According to PBE, titanium(III) nitride (Fm-3m) (on the lattice of ZrN) has a bulk elastic modulus of 83 GPa. As measured, unstrained TiN (cubic, Fm-3m) has a bulk modulus of 325 GPa.

According to revPBE, Al₂Cu (P-3m1) (+0.5% uniaxial strain along [1-100]) has a frequency of the lowest Γ-point optical mode (negative values denote imaginary frequencies) of 153.4 1/cm.

According to PBEsol, MgZnO₂ (P3m1) (at 8 GPa) has a V/N of 11.2 Å³/atom.

According to SevenNet-l3i5 (machine-learned potential), WMoN₂ (P-3m1) (+1.2% biaxial strain in the (0001) plane) has a V/N of 10.4 Å³/atom.

According to CHGNet 0.3.0 (machine-learned potential), 4H-carborundum (+0.8% uniaxial strain along [1-100]) has a V/N of 10.5 Å³/atom. Experiment gives unstrained SiC (51-layer polytype, R3m) a volume of 10.34 Å³/atom (diffraction).

According to GFN1-xTB (tight binding), CoNi₃Si₈ (P4/mmm) has a V/N of 14.6 Å³/atom.

At the PBEsol level, Hf₂Au (I4/mmm) (on the lattice of Hf2Cu) shows a basal-plane ρλ of 18.43 10⁻¹⁶ Ω m² and a c-axis resistivity scaling figure of merit (ρ_0λ) of 16.48 10⁻¹⁶ Ω m².

At the PBEsol level, chalcopyrite AgAlSe2 (I-42d) (at 1.5 GPa) shows a unit-cell edge length a of 5.872 Å, a lattice constant c of 10.94 Å, a ρ of 5.157 g/cc, a mean nearest-neighbour distance of 2.440 Å and an average distance from the Al site to its 4 nearest neighbors of 2.390 Å. Experiment gives AgAlSe2 (I-42d) at ambient pressure a = 5.968 Å. Experiment gives AgAlSe2 (chalcopyrite, I-42d) at ambient pressure a density of 5.07 g/cm³ (X-ray).

According to r²SCAN, HfCoNiSi₂ (I-4m2) has a net magnetic moment μ of 0.22 μ_B/atom.

According to RPBE, C (Fd-3m) (remark: without LO-TO splitting) has a top zone-centre optical mode of 1282 1/cm. In the lab, it shows a highest zone-centre phonon of 1332 cm⁻¹ (diamond, single crystal, T2g, Raman).

At the PBEsol level, Na₂PdC₂ (P-3m1) (+2.4% biaxial strain in the (0001) plane) shows an energy difference ΔE with respect to the unstrained lattice of 3.837 meV atom⁻¹ and a direction-averaged in-plane stress σ_ip (positive for tension) of 1.418 GPa.

At the PET-MAD-S 1.6 (machine-learned potential) level, W₂Ga₂BC (Amm2) (remark: without LO-TO splitting) shows a top zone-centre optical mode of 655 1/cm.

According to optB88-vdW, L12 FeNi3 (Pm-3m) (+1% uniaxial strain along [001]) has a net magnetic moment μ of 1.16 μ_B/atom. Experimentally, unstrained FeNi3 (Pm-3m) has a saturation moment per atom of 1.183 μB (magnetic induction).

At the PBEsol level, InGaAlP₃ (P3m1) shows a ρ of 3.853 g/cc, a mean nearest-neighbour distance of 2.389 Å, a unit-cell edge length a of 3.940 Å, a lattice constant c of 19.52 Å and an average distance from the P site to its 4 nearest neighbors of 2.424 Å.

According to r²SCAN, WMo₂ (P-3m1) (+1% biaxial strain in the (0001) plane) has a V/N of 16.0 Å³/atom.

At the MS2 level, LiZr₂S₄ (C2/m) (-1.2% biaxial strain in the (100) plane) shows a DOS within ~0.2 eV of E_F of 0.318 states/eV per atom.

According to PBE, TbMnB₄ (Pbam) has a unit-cell edge length a of 5.917 Å, a b-axis length of 11.45 Å and a lattice constant c of 3.418 Å.

According to optB88-vdW, InLiH₂F₂ (R3m) has a hole conductivity effective mass (directional harmonic mean) of 0.861 mₑ.

At the PBE+U level, Ag₂MnInF₇ (Imma) shows a net magnetic moment μ of 0.00 μ_B/atom.

At the LDA level, NaLaRu₂O₆ (P4/mmm) (remark: doubtful: it includes the strain energy of another functional's geometry) shows an E_f of -2.04 eV atom⁻¹.

At the WC level, PbHgSSe (R3m) shows a theoretical minimum direct band gap of 0.778 eV.

According to HSE06@PBE, Al₈Se₅S₃ (P3m1) has a theoretical minimum direct band gap of 3.103 eV.

At the PET-OMAD-S (machine-learned potential) level, In₂Ga₃Al₃N₈ (Pm) shows a V/N of 12.0 Å³/atom.

According to PBEsol, RbN2 (I4/mmm) (+0.75% biaxial strain in the (100) plane) has a lattice constant c of 6.887 Å, a ρ of 2.988 g/cc, a mean nearest-neighbour distance of 1.735 Å, a minimum distance from N to its nearest neighbors of 1.175 Å, a maximum first-shell bond length around nitrogen of 1.175 Å and an ε_⊥ (normal to the (100) plane) of -0.904 %.

According to rev-vdW-DF2, SnPb₄S₄Se (R3m) (remark: doubtful: the result may have an error that comes from the set-up or the analysis) has a mean first-shell distance at the Pb site of 2.982 Å.

At the MS2 level, TaSbS₅ (I4mm) shows a DOS within ~0.2 eV of E_F of 0.426 states/eV per atom.

At the rVV10 level, beta-FeSe (P4/nmm) (remark: not the ground state; doubtful; without LO-TO splitting) shows a top zone-centre optical mode of 319 1/cm.

According to LDA, GeInGa₃Te₇ (P3m1) (on the lattice of GeBiGa3Te7) has a DOS within ~0.4 eV of E_F of 0.416 states/eV per atom.

At the HSE06@PBE level, Ga₃AlP₃As (Cm) (+3% biaxial strain in the (010) plane, other dimensions held) shows a theoretical E_g of 1.86 eV.

At the LDA level, rhombohedral cesium tribromogermanate shows a hole conductivity effective mass (directional harmonic mean) of 0.031 mₑ.

At the PBE level, AgCuAu₂ (P4/mmm) shows a DOS within ~0.2 eV of E_F of 0.290 states/eV per atom and an avg. Fermi velocity v_F of 10.67 10⁵ m/s.

According to PBEsol, TiAu₂ (I4/mmm) (-0.8% biaxial strain in the (001) plane) has a theoretical E_g of 0.00 eV.